Computed values

hexagonal AgSr2LiP2 (No. 187), lattice fixed to that of LiBa2AgP2; SOGGA11; G_VRH 24.32 GPa; aggregate Young's modulus Y (VRH) 56.95 GPa; c11 77.33 GPa; c12 23.65 GPa; c13 5.50 GPa; c33 48.28 GPa
trigonal ordered HgS0.25Te0.75 (No. 156); GGA-PBEsol; G_VRH 12.58 GPa; aggregate Young's modulus Y (VRH) 34.47 GPa; c11 60.76 GPa; c12 38.27 GPa; c13 31.09 GPa; c33 75.45 GPa
orthorhombic MgCs2Ge (No. 63); SOGGA; G_VRH 5.77 GPa; aggregate Young's modulus Y (VRH) 15.06 GPa; Voigt-Reuss-Hill Poisson ratio ν_VRH 0.305; speed of sound (longitudinal, polycrystalline) 2.340 km/s; transverse wave speed cT in a polycrystalline solid 1.239 km/s
orthorhombic RuCaN3 (No. 63); PET-OMat-S (machine-learned potential); G_VRH 19.45 GPa; aggregate Young's modulus Y (VRH) 54.73 GPa; Voigt-Reuss-Hill Poisson ratio ν_VRH 0.407; speed of sound (longitudinal, polycrystalline) 5.304 km/s; transverse wave speed cT in a polycrystalline solid 2.100 km/s; Debye temperature ΘD from the average sound velocity 295.4 K
trigonal ZrCaSO6 (No. 149); GGA-PBEsol; G_VRH 51.63 GPa; aggregate Young's modulus Y (VRH) 134.8 GPa; c11 269.7 GPa; c12 149.3 GPa; c13 51.26 GPa
rhombohedral Zn2Cd2KAs3 (No. 166); MACE-MPA-0 (machine-learned potential); G_VRH 15.77 GPa; aggregate Young's modulus Y (VRH) 41.20 GPa; c11 80.84 GPa; c12 30.62 GPa; c13 17.97 GPa; c33 43.88 GPa
rhombohedral Al6N5As (No. 146); r²SCAN; G_VRH 99.62 GPa; aggregate Young's modulus Y (VRH) 249.8 GPa; c11 322.1 GPa; c12 116.7 GPa; c13 84.74 GPa
hexagonal Ga2O3 (No. 194); BEEF-vdW; G_VRH 61.06 GPa; aggregate Young's modulus Y (VRH) 164.3 GPa; c11 267.0 GPa; c12 207.0 GPa; c13 91.37 GPa [experimental value: Ga2O3 (C2/m): Young's modulus = 209.3 GPa (single crystal, resonant ultrasound spectroscopy); Ga2O3 (β, C2/m): shear modulus = 88 GPa (298 K, Voigt average of measured single-crystal stiffnesses)]
MgSn2CdTe4 (P2/m); PET-MAD-S 1.6 (machine-learned potential); G_VRH 21.45 GPa; aggregate Young's modulus Y (VRH) 55.07 GPa; Voigt-Reuss-Hill Poisson ratio ν_VRH 0.284; speed of sound (longitudinal, polycrystalline) 3.401 km/s; transverse wave speed cT in a polycrystalline solid 1.869 km/s; Debye temperature ΘD from the average sound velocity 199.8 K
Sr2CdH6 (P-3m1); SevenNet-0 (machine-learned potential); G_VRH 20.79 GPa; aggregate Young's modulus Y (VRH) 53.52 GPa; c11 72.82 GPa; c12 30.73 GPa; c13 28.40 GPa; c33 58.81 GPa
tetragonal Ag2BaSiSe4 (No. 121); PET-MAD-S 1.6 (machine-learned potential); G_VRH 14.98 GPa; aggregate Young's modulus Y (VRH) 40.29 GPa; c11 70.27 GPa; c12 48.25 GPa; c13 32.26 GPa; c33 45.26 GPa
tetragonal ordered Si0.5Ge0.5 (No. 115); PET-OMat-S (machine-learned potential); G_VRH 52.72 GPa; aggregate Young's modulus Y (VRH) 127.0 GPa; c11 151.8 GPa; c12 18.97 GPa; c13 44.93 GPa; c33 122.5 GPa
trigonal GaPbPt4Y2 (No. 149); SevenNet-l3i5 (machine-learned potential); G_VRH 31.79 GPa; aggregate Young's modulus Y (VRH) 86.99 GPa; largest normal-mode wavenumber at the simulation cell's Brillouin-zone center 186.7 cm⁻¹; relative energy E_rel (reference: P-3m1 ordering) -8.715 meV atom⁻¹; Voigt-Reuss-Hill Poisson ratio ν_VRH 0.368; speed of sound (longitudinal, polycrystalline) 3.476 km/s
trigonal SiO2 (No. 164); optB88-vdW; G_VRH 56.82 GPa; aggregate Young's modulus Y (VRH) 144.2 GPa; c11 506.4 GPa; c12 117.2 GPa; c13 17.45 GPa [experimental value: SiO2 (amorphous, fused silica): Young's modulus = 72 GPa (298 K); SiO2 (amorphous, silica glass): shear modulus = 31.2 GPa]
Hf2TiNb3C2 (P3m1); PET-OMat-S (machine-learned potential); G_VRH 15.90 GPa; aggregate Young's modulus Y (VRH) 46.03 GPa; c11 187.3 GPa; c12 175.2 GPa; c13 84.34 GPa; c33 249.2 GPa
monoclinic WBaAs3 (No. 12); PET-OMat-S (machine-learned potential); G_VRH 16.84 GPa; aggregate Young's modulus Y (VRH) 43.58 GPa; Voigt-Reuss-Hill Poisson ratio ν_VRH 0.294; speed of sound (longitudinal, polycrystalline) 3.065 km/s; transverse wave speed cT in a polycrystalline solid 1.655 km/s; Debye temperature ΘD from the average sound velocity 178.0 K
trigonal Sn5Ge10Pb (No. 156); MACE-MPA-0 (machine-learned potential); G_VRH 21.31 GPa; aggregate Young's modulus Y (VRH) 56.21 GPa; c11 78.90 GPa; c12 39.15 GPa; c13 32.60 GPa; c33 99.43 GPa
TlAlPAs (Cm); MACE-MPA-0 (machine-learned potential); G_VRH 22.11 GPa; aggregate Young's modulus Y (VRH) 59.67 GPa; Voigt-Reuss-Hill Poisson ratio ν_VRH 0.349; speed of sound (longitudinal, polycrystalline) 4.156 km/s; transverse wave speed cT in a polycrystalline solid 2.001 km/s; Debye temperature ΘD from the average sound velocity 228.0 K
trigonal CoZnCsH6 (No. 149); SevenNet-0+D3(BJ) (machine-learned potential); G_VRH 12.10 GPa; aggregate Young's modulus Y (VRH) 31.33 GPa; c11 68.05 GPa; c12 38.35 GPa; c13 8.89 GPa; c33 24.70 GPa
tetragonal AuPdV2 (No. 123), lattice fixed to that of V2PdCu; PET-OMat-S (machine-learned potential); G_VRH 124.6 GPa; aggregate Young's modulus Y (VRH) 329.3 GPa; c11 414.7 GPa; c12 336.7 GPa; c13 208.4 GPa; c33 446.6 GPa
orthorhombic MgCa2O3 (No. 71); GGA-PBEsol; G_VRH 83.96 GPa; aggregate Young's modulus Y (VRH) 205.4 GPa; Voigt-Reuss-Hill Poisson ratio ν_VRH 0.224; speed of sound (longitudinal, polycrystalline) 8.264 km/s; transverse wave speed cT in a polycrystalline solid 4.931 km/s
BaIn4As2 (C2/m); PET-OMAD-S (machine-learned potential); G_VRH 8.56 GPa; aggregate Young's modulus Y (VRH) 23.98 GPa; Voigt-Reuss-Hill Poisson ratio ν_VRH 0.400; speed of sound (longitudinal, polycrystalline) 2.820 km/s; transverse wave speed cT in a polycrystalline solid 1.150 km/s; Debye temperature ΘD from the average sound velocity 128.6 K
Tl2S (P-3m1), on the lattice of Tl2Se; PET-OMAD-S (machine-learned potential) (remark: doubtful: a control may not isolate what it is meant to, or may not be quite as described); G_VRH 8.43 GPa; aggregate Young's modulus Y (VRH) 21.03 GPa; c11 29.62 GPa; c12 7.01 GPa; c13 10.56 GPa; c33 14.62 GPa
orthorhombic AlPd2Eu2 (No. 43); PET-OMat-S (machine-learned potential); G_VRH 23.51 GPa; aggregate Young's modulus Y (VRH) 62.15 GPa; Voigt-Reuss-Hill Poisson ratio ν_VRH 0.322; speed of sound (longitudinal, polycrystalline) 3.398 km/s; transverse wave speed cT in a polycrystalline solid 1.742 km/s; Debye temperature ΘD from the average sound velocity 203.3 K
tetragonal CrBaLi2O4 (No. 121), lattice fixed to that of Li2SrCrO4; LC-ωPBE; G_VRH 32.99 GPa; aggregate Young's modulus Y (VRH) 91.37 GPa; c11 199.8 GPa; c12 103.4 GPa; c13 93.20 GPa; c33 212.0 GPa
Ga3BP4 (Amm2); GFN1-xTB (tight binding); G_VRH 41.07 GPa; aggregate Young's modulus Y (VRH) 105.7 GPa; Voigt-Reuss-Hill Poisson ratio ν_VRH 0.287; theoretical Vickers hardness (Hv, empirical model) 6.202 GPa; speed of sound (longitudinal, polycrystalline) 6.192 km/s; transverse wave speed cT in a polycrystalline solid 3.384 km/s
Cu2ZnGaTe4 (Aem2); MACE-MPA-0 (machine-learned potential); G_VRH 17.88 GPa; aggregate Young's modulus Y (VRH) 47.41 GPa; largest normal-mode wavenumber at the simulation cell's Brillouin-zone center 194.3 cm⁻¹; relative energy E_rel (reference: I-42m ordering) 11.35 meV atom⁻¹; Voigt-Reuss-Hill Poisson ratio ν_VRH 0.325; speed of sound (longitudinal, polycrystalline) 3.487 km/s
Ti3NbSi2 (Fmm2); PET-OMat-S (machine-learned potential); G_VRH 93.52 GPa; aggregate Young's modulus Y (VRH) 232.8 GPa; Voigt-Reuss-Hill Poisson ratio ν_VRH 0.245; speed of sound (longitudinal, polycrystalline) 7.354 km/s; transverse wave speed cT in a polycrystalline solid 4.275 km/s; Debye temperature ΘD from the average sound velocity 562.4 K
tetragonal NiCs2F5 (No. 123); GGA-PBEsol; G_VRH 14.49 GPa; aggregate Young's modulus Y (VRH) 36.54 GPa; largest normal-mode wavenumber at the simulation cell's Brillouin-zone center 573.0 cm⁻¹; largest on-site spin moment 0.586 μ_B; Voigt-Reuss-Hill Poisson ratio ν_VRH 0.261; speed of sound (longitudinal, polycrystalline) 3.239 km/s
Sr2AuO2I (R-3m), on the lattice of Ba2AuO2I; r²SCAN; G_VRH 14.73 GPa; aggregate Young's modulus Y (VRH) 36.35 GPa; c11 49.14 GPa; c12 14.54 GPa; c13 6.77 GPa
tetragonal HfBa2GeO6 (No. 123); SevenNet-0 (machine-learned potential); G_VRH 95.81 GPa; aggregate Young's modulus Y (VRH) 238.6 GPa; c11 295.4 GPa; c12 72.50 GPa; c13 98.58 GPa; c33 273.3 GPa
TaVIr10 (Imm2); PET-OMat-S (machine-learned potential); G_VRH 165.9 GPa; aggregate Young's modulus Y (VRH) 423.6 GPa; Voigt-Reuss-Hill Poisson ratio ν_VRH 0.276; speed of sound (longitudinal, polycrystalline) 5.133 km/s; transverse wave speed cT in a polycrystalline solid 2.854 km/s; Debye temperature ΘD from the average sound velocity 386.9 K